[r2SCAN] tetragonal KLiF2 [P4/mmm]: net spin moment = 0.00 μ_B/atom
[r2SCAN] monoclinic Na2CoMnO4 [P2/m]: volume per atom = 10.1 A^3/atom
[r²SCAN+rVV10] orthorhombic EuS3 [Aea2]: calculated band gap = 0.00 eV
[PBE] cubic MnP (manganese phosphide) [P2_13]: volume per atom = 11.3 A^3/atom [measured: MnP (Pnma): volume 12.34 Å³/atom (diffraction)]
[HSE06] inverse perovskite Ca3SnO: calculated Eg (direct) = 0.37 eV
[PBE] cubic MgSiF6 (magnesium fluorosilicate) [Fm-3m]: enthalpy of formation = -3.30 eV/atom
[r2SCAN] Na3NiO3 [Pc]: volume per atom = 13.6 A^3/atom
[r2SCAN] tetragonal Co4P [P-42_1c]: volume per atom = 11.1 A^3/atom
[r2SCAN] cubic KSr2Tl [Fm-3m]: volume per atom = 38.9 A^3/atom
[HSE06] Li4H(NH2)3 [P1]: calculated Eg (direct) = 5.69 eV, crystal density = 1.08 g/cm3, formation energy with respect to competing phases = 14 meV per atom
[r2SCAN] Gd2NiSi2 [Cmcm]: net spin moment = 2.97 μ_B/atom
[r²SCAN+U] monoclinic Li2Fe4O7 [P2_1]: site magnetic moment (max.) = 3.69 μ_B, magnetic polarization J = 0.00 T, min(E_non-FM) − EFM = -285 meV per magnetic atom